[DFT (LDA)] HfTa2Ir3Zn6 [Cmm2, No. 35]: density of states within about 0.4 eV of the Fermi level = 0.502 states/eV per atom
[DFT-HSE06] Ca4Zn2N2BiSb [P4/mmm], P4/mmm order with 100% unlike pairs: density of states within about 0.4 eV of the Fermi level = 0.082 states/eV per atom
[DFT (LDA)] La4CoBi2 [P2_1/m, No. 11]: density of states within about 0.4 eV of the Fermi level = 0.867 states/eV per atom
[DFT-r2SCAN] Hf4Co2NiPd [Pmm2, No. 25]: density of states within about 0.4 eV of the Fermi level = 0.692 states/eV per atom
[r2SCAN+rVV10] Ni6Pd2Sn3Sb [Pmm2, No. 25], -0.5% [001] uniaxial strain: density of states within about 0.4 eV of the Fermi level = 0.608 states/eV per atom, energy relative to the unstrained cell = 0.166 meV/atom, uniaxial stress, positive in tension = -0.719 GPa
[DFT-r2SCAN] TaWN2 [P-3m1, No. 164]: density of states within about 0.4 eV of the Fermi level = 0.347 states/eV per atom
[r2SCAN+SOC] SrCaIrAuIn4 [P1]: density of states within about 0.4 eV of the Fermi level = 0.436 states/eV per atom
[TASK] ordered SnTaTe0.25Se0.75 [I4mm, No. 107], (001) plane strained biaxially by +1%: density of states within about 0.4 eV of the Fermi level = 0.345 states/eV per atom
[r2SCAN+rVV10] ZrSn3S7Te [P3m1]: density of states within about 0.4 eV of the Fermi level = 0.163 states/eV per atom
[DFT-r2SCAN] Hf4CAs [I4_1md, No. 109]: density of states within about 0.4 eV of the Fermi level = 0.398 states/eV per atom
[DFT-PBEsol] Ba2CoCuN2 [Pmmm]: density of states within about 0.4 eV of the Fermi level = 0.581 states/eV per atom, largest spin moment on one atom = 0.804 μB
[r2SCAN-L] PbAs [C2/m, No. 12], -1.5% [001] uniaxial strain: density of states within about 0.4 eV of the Fermi level = 0.197 states/eV per atom
[DFT-PBEsol] Mn2Rh5Cu [I4/mmm, No. 139] (remark: not the ground state): density of states within about 0.4 eV of the Fermi level = 1.245 states/eV per atom, largest spin moment on one atom = 2.966 μB
[LAK] GeC2P4 [Pn-3m, No. 224]: density of states within about 0.4 eV of the Fermi level = 0.906 states/eV per atom
[r2SCAN+rVV10] L10 PtFe [P4/mmm], -0.8% biaxial strain in the (001) plane (remark: not the ground state): density of states within about 0.4 eV of the Fermi level = 0.869 states/eV per atom, largest spin moment on one atom = 3.313 μB, energy relative to the unstrained cell = 1.715 meV/atom, mean in-plane stress, positive in tension = -2.345 GPa [measured: PtFe (P4/mmm): ordered moment 2.8 μB (for Fe, by neutron diffraction, on a bulk sample)]
[r2SCAN+rVV10] C4N5S3 [P-1, No. 2], under an applied pressure of 6 GPa: density of states within about 0.4 eV of the Fermi level = 0.133 states/eV per atom